Simulation summary

| compound | space group | functional | cell volume per atom [Å³ per atom] | measured |
|---|---|---|---|---|
| InVO4 | Cmcm | PBEsol | 13.6 | volume = 13.53 Å³/atom (diffraction) |